First-principles data

## BVO (BiVO4) (space group Ama2)
GGA-PBE results
cell volume per atom: 15.9 Å³/atom
measured: BiVO4 (Pbcn): volume = 13.46 Å³/atom (diffraction)

## Ti2VO6 (space group P42/mnm)
GGA-PBE results
theoretical density: 4.29 g/cm^3
ΔE vs. competing phases: 61 meV/atom
cohesive energy Ec: 6.62 eV per atom
DOS at the Fermi level: 0.54 per eV per atom